Calculated properties

We ran Meep, on r2SCAN with the gap of HSE06 on CdSiN2 (I-42d) and found that its wire-grid polarisation extinction ratio for 193 nm light is 37.6 dB and its wire-grid transmission for the passed polarisation at 193 nm is 21 %.
We ran r2SCAN+rVV10 on TaNbS4 (Pm) and found that its net magnetic moment μ is 0.0 μ_B/atom.
We ran r2SCAN on SnPtO4 (I41md) and found that its shear modulus is 86 GPa and its Young's modulus is 230 GPa.
When wurtzite ZnS (P63mc) (wavelength: 1064) is calculated with at 1064 nm, r2SCAN carried to HSE06's gap by Miller's rule, the highest phase-matchable effective SHG coefficient at 1064 nm is 0.00 pm/V, the phase-matched figure of merit d_eff²/n³ at 1064 nm is 0.00 pm²/V², the powder SHG coefficient at 1064 nm is 4.82 pm/V and the max. d_SHG (all polarizations parallel, λ = 1064 nm) is 10.12 pm/V.
When Na2Ta4O11 (R-3c) is calculated with r2SCAN, the net magnetic moment μ is 0.0 μ_B/atom.
When Fe4P7O24 (P-1) is calculated with r2SCAN+U, the shear modulus is 42 GPa and the Young's modulus is 109 GPa.
When BiLaSr (I4/mmm) is calculated with r2SCAN, the B0 is 34 GPa.
We ran r2SCAN+DMFT at 600 K with a fixed double counting, paramagnetic, with an assumed rate for phonons on AlCoMn2 (F-43m) and found that its DMFT resistivity at 600 K is 489 micro-ohm cm.
We ran HSE06+D3 on Sn2Sb2Te4S (P-3m1) and found that its calculated lowest direct bandgap is 0.16 eV, its ρ is 6.54 g cm⁻³ and its decomposition energy ΔEd (compound minus competing phases) is 29 meV/atom.
When SrFe2OS2 (Pmmn) is calculated with r2SCAN, the largest local moment is 2.93 μB, the μ_0M_s is 0.00 T and the lowest energy among non-FM spin configurations, referenced to FM is -78 meV per magnetic atom. Experimentally, SrFe2OS2 (Pmmn) has an ordered moment of 3.3 μB (for Fe, 10 K, neutron powder diffraction).
When tetraindium tritelluride (In4Te3) (Pnnm) is calculated with r2SCAN+rVV10, the r2SCAN-BTE κl ∥ a at room temperature is 0.61 W m-1 K-1, the κph(300 K) parallel to b from the Peierls–Boltzmann equation at the r²SCAN level is 0.49 W m-1 K-1, the c-axis phonon thermal conductivity κph at room temperature (Boltzmann transport equation, r²SCAN meta-GGA) is 0.91 W m-1 K-1, the phonon mean free path at 50% cumulative lattice thermal conductivity at room temperature (BTE, r2SCAN) is 29.5 nm, the r2SCAN-BTE orientationally averaged lattice thermal conductivity at room temperature in the isotopically pure limit is 0.67 W m-1 K-1 and the four-phonon scattering rate of heat-carrying phonons normalized to their total rate at room temperature (Boltzmann equation, r2SCAN functional) is 17.0 %.
When BiPd2Te (P-6m2) is calculated with r2SCAN+rVV10, the B0 is 108 GPa.
When Ni3Sn7 (Im-3m) is calculated with r2SCAN, the net magnetic moment μ is 0.0 μ_B/atom.
We ran r2SCAN+rVV10 on Nb2CAs MAX phase and found that its B0 is 221 GPa. Experiment gives it a bulk modulus of 224 GPa (295 K, synchrotron X-ray diffraction in a diamond anvil cell to 41 GPa).
We ran r2SCAN on Ba3CaPd (Cm) and found that its heat of formation is -0.3 eV atom⁻¹.
We ran r2SCAN on Mg7Au2Sn (I4/mmm) and found that its net magnetic moment μ is 0.0 μ_B/atom.
When pyrochlore Mn2Ho2O7 is calculated with r2SCAN+U (remark: 4f moments left out), the net magnetic moment μ is 0.5 μ_B/atom. In the lab, it shows a saturation moment per atom of 1.218 μB (powder, 5 K, magnetization versus field).
When inverse spinel nickel ferrite (Imma) is calculated with Meep, on r2SCAN with the gap of HSE06, the wire-grid polarisation extinction ratio for 248 nm light is 35.1 dB and the wire-grid transmission for the passed polarisation at 248 nm is 41 %.
We ran r2SCAN on the (010) surface of PbSn3O8 (Immm) and found that its γ_surf is 1.1 J m⁻².
When SnAlCuS4 (Imma) (temperature: 300, mass of: Cu, mass: 160.0) is calculated with Boltzmann equation in r2SCAN+rVV10, with Cu's mass set to 160, the directionally averaged κL at room temperature from the r2SCAN phonon BTE with one element's mass altered is 4.72 W m-1 K-1, the largest principal value of the r2SCAN BTE lattice thermal conductivity tensor at room temperature with the mass of one element artificially altered is 4.94 W m-1 K-1, the smallest principal component of the lattice thermal conductivity tensor at room temperature from the Boltzmann transport equation with r²SCAN and a modified mass for one element is 4.56 W m-1 K-1, the lattice thermal conductivity anisotropy κ_max/κ_min at room temperature with one element's mass changed (BTE, r2SCAN) is 1.08, the r2SCAN BTE isotope-pure κph at room temperature, averaged over directions, with one element assigned a different mass is 4.78 W m-1 K-1 and the mean phonon Γ/ω at room temperature (r2SCAN BTE, atomic mass of one species altered) is 1.95 %.
We ran r2SCAN on AgPt3La4 (Pmm2) and found that its ρ is 9.92 g cm⁻³, its decomposition energy ΔEd (compound minus competing phases) is 14 meV/atom and its density of states at the Fermi level is 0.79 per eV per atom.
We ran r2SCAN+rVV10 on AlCuSiSe4 (I-4) and found that its shear modulus is 27 GPa and its Young's modulus is 69 GPa.
We ran Ziman's formula (on r2SCAN's electron-phonon coupling, with PBEsol's spin-orbit correction) on InNi4Sb (P-6m2) (spin-orbit: if heavy) and found that its phonon-limited TCR at room temperature (r2SCAN, including any SOC correction) is 0.345 % per K.
We ran r2SCAN on Sc4GeSe3 (I4/mmm) and found that its ⟨ε2^inter⟩ (λ = 800–2500 nm) is 6.8, its volume-normalized absorption cross-section of a small spherical particle in water, averaged over λ = 700–1350 nm is 14.1 μm² per μm³ and its volume-normalized absorption cross-section of a small spherical particle in water, averaged over λ = 400–700 nm is 16.7 μm² per μm³.
We ran HSE06 on Nd2S3 (Pnma) (remark: 4f levels left out) and found that its calculated band gap is 1.5 eV. When Nd2S3 (phase not stated) is measured, the band gap is 2.65 eV.
We ran r2SCAN on CoFeB (Fmmm) and found that its average volume per atom is 9 Å³/atom.
When MoLu2O6 (P321) is calculated with r2SCANh, the low-frequency dielectric constant is 24.
We ran r2SCAN on Ruddlesden-Popper strontium orthotitanate and found that its strongest IR peak position is 135 cm⁻¹, its integrated intensity of the strongest infrared band is 4283 km/mol per formula unit, its volume-normalised total infrared band strength is 104.62 km/mol per Å³, its ratio of strongest-line to total infrared intensity (I_max/I_tot) is 43 % and its highest Γ-point phonon frequency without LO–TO splitting is 565 cm⁻¹. Experimentally, it has a highest zone-centre phonon of 578 cm⁻¹ (powder, Raman).
We ran r2SCAN on silicon disulfide (SiS2) (Fd-3m) and found that its B0 is 76 GPa.
When chalcopyrite lithium gallium telluride is calculated with HSE06, the calculated lowest direct bandgap is 2.57 eV, the ρ is 4.59 g cm⁻³ and the decomposition energy ΔEd (compound minus competing phases) is -36 meV/atom. When LiGaTe2 (I-42d) is measured, the band gap is 2.41 eV.
When ordered Ga0.25Al0.75N (Pm) is calculated with Boltzmann equation in r2SCAN, the r2SCAN BTE coherent share of κ_lat at room temperature is 0.00 %, the κL anisotropy (max/min) at room temperature from the r²SCAN phonon BTE is 1.42, the lattice thermal conductivity along the least conductive direction at room temperature (BTE, r2SCAN) is 123.00 W m-1 K-1, the average phonon broadening relative to mode frequency at room temperature from the BTE with the r2SCAN functional is 0.20 % and the directionally averaged lattice contribution to the thermal conductivity at room temperature (DFT, r2SCAN) is 142.87 W m-1 K-1.
We ran r2SCAN+D4 on silicon monoselenide (SiSe) (Pnma) (remark: without LO-TO splitting) and found that its highest Γ-point phonon frequency is 350 cm⁻¹.